1. Zn4As5P3 (P1): HSE06 (remark: doubtful: it includes the strain energy of another functional's geometry) energy relative to the composition-weighted average of ZnP2 and ZnAs2 in their Pna21 forms 18.82 meV/atom
2. Cs2PtNiH6 (P-3m1): PET-OMat-S (machine-learned potential) V/N 17.4 Å³ per atom
3. MnZnFe4O8 (F-43m), neutral O vacancy (next to 3 Fe and 1 Mn), 28-atom cell, from the pure elements: HSE06 (remark: doubtful: it includes the strain energy of another functional's geometry) defect formation enthalpy ΔHf 3.99 eV
4. Ti5Al2N3 (R-3m), neutral Al antisite on the N site (site 1 of 2), 40-atom simulation cell, with respect to the elemental phases: LDA (remark: doubtful: it includes the strain energy of another functional's geometry) defect formation enthalpy ΔHf 8.55 eV
5. Ti4Co7Ge6 (Im-3m), Sb substituting for Ge, 8.33% Sb: r2SCAN a 7.634 Å, mean dopant-site bond length (CN = 5) 2.477 Å, relative change in volume per atom 1.726 %
6. YSc2Ni3, (110) film, ≈9 Å thick, Sc → Hf substitution at the outermost Sc sites: PBEsol WF 3.50 eV
7. sanguite (KCuCl3), (001) facet, t_film = 8.6 Å: PBEsol (remark: not the ground state; doubtful) VBM depth below vacuum 5.85 eV
8. Sc2SbSe (100) surface (Pnma), t_film = 16.9 Å: PBEsol WF 4.16 eV
9. CdS (Pmmn): HSE06 V/N 27.9 Å³ per atom; vs lab value: CdS (F-43m): volume 24.81 Å³/atom (diffraction)
10. ScVFe2 (110) surface (P4/mmm), t_film = 4.1 Å: PET-OMat-S (machine-learned potential) γ_surf 1.81 J/m²
11. BaMg5Al2 (Immm): r2SCAN+D3(BJ)-ATM electronic density of states near the Fermi level (within about 0.4 eV) 0.393 states/eV per atom
12. MnPt3O8 (R-3m): LDA (remark: not the ground state) heat of formation -1.00 eV/atom
13. MnNi5Sb (P4/mmm): BEEF-vdW electronic density of states near the Fermi level (within about 0.4 eV) 0.895 states/eV per atom, DOS spin polarization near EF 19.28 %, highest spin moment of any atom 3.330 Bohr magnetons
14. PdAu3Ag5Sn3 (P3m1), neutral Ag vacancy (site 3 of 5), 48-atom cell, from the pure elements: HSE06 (remark: doubtful: it includes the strain energy of another functional's geometry) defect formation enthalpy ΔHf 1.11 eV
15. V12CuGe3 (Pmmm), neutral vanadium vacancy (site 5 of 5), 32 atoms per supercell: HSE06 electronic density of states near the Fermi level (within about 0.4 eV) 0.773 states/eV per atom
16. InAl4AsSbP3 (Cm): PBEsol hole effective mass (harmonic mean over directions) 0.336 m₀, energy relative to the composition-weighted average of InAl4AsSb4 and InAl4AsP4 in their Imm2 forms 28.63 meV/atom
17. CaPdAu (C2/m), neutral Ca vacancy, 36-atom cell: r2SCAN avg. 1NN radial relaxation around the defect (+ outward, − inward) -0.086 Å, largest displacement of a host atom 0.737 Å
18. Cs3PtO4 (100) surface (I4/mmm), t_film = 6.7 Å: HSE06 (remark: doubtful: it includes the strain energy of another functional's geometry) γ_surf 0.29 J/m²
19. Ni2PtF8 (100) surface (C2/m), t_film = 9.2 Å: HSE06 (remark: not the ground state) average nearest-neighbor distance 1.936 Å, extent of the slab's atomic coordinates along the surface normal 7.832 Å, closest atom–atom distance 1.879 Å
20. Hg2Sn4TeSSe4 (Cmmm): PET-MAD-S 1.6 (machine-learned potential) V/N 26.4 Å³ per atom
21. La3Pd2Si2N3 (100) surface (I4/mmm), t_film = 3.9 Å: PBEsol electronic density of states near the Fermi level (within about 0.2 eV) 0.299 states/eV per atom
22. V5BGe3 (P63/mcm), C on the B site, 1 in every 4 substituted: LDA (remark: doubtful: it includes the strain energy of another functional's geometry) ΔE_sub 0.35 eV
23. CsRhSe2 (P-3m1): PBEsol electron band mass 0.37 m₀
24. Pb7S3Se3Te (P1), Bi substituting for Pb (site 2 of 7), 1 in 14: MACE-MPA-0 (machine-learned potential) ΔE_sub 0.59 eV
25. As2Se3 (P-3m1), sheet, layer number N = 1: HSE06+D3 VBM depth below vacuum 5.59 eV
26. FeCo2NiB4 (Pm), Ga on the B site (site 3 of 4), 1 in every 16 substituted: AM05 (remark: doubtful: it includes the strain energy of another functional's geometry) ΔE_sub 2.84 eV
27. InAl2As3 (100) surface (Pmn21), t_film = 12.3 Å: HLE17 VBM depth below vacuum 6.44 eV
28. Zr3IrRhNiAl3 (P3), neutral Al antisite on the Zr site, 27 atoms per supercell: r2SCAN electronic density of states near the Fermi level (within about 0.4 eV) 0.510 states/eV per atom
29. MnFe2Ni3 (100) surface (P4/nmm), t_film = 10.4 Å: r2SCAN net spin moment 2.03 μB/atom
30. Pt4AgTe8 (I-4m2), Se on the Te site (4-fold site), 1 in every 16 substituted: LAK electronic density of states near the Fermi level (within about 0.4 eV) 0.382 states/eV per atom
31. Pb5STe2Se2 (Imm2): SevenNet-l3i5 (machine-learned potential) V/N 31.6 Å³ per atom
32. Ce2N2Se (10-11) surface (P-3m1), t_film = 12.1 Å: HSE06 EA 1.34 eV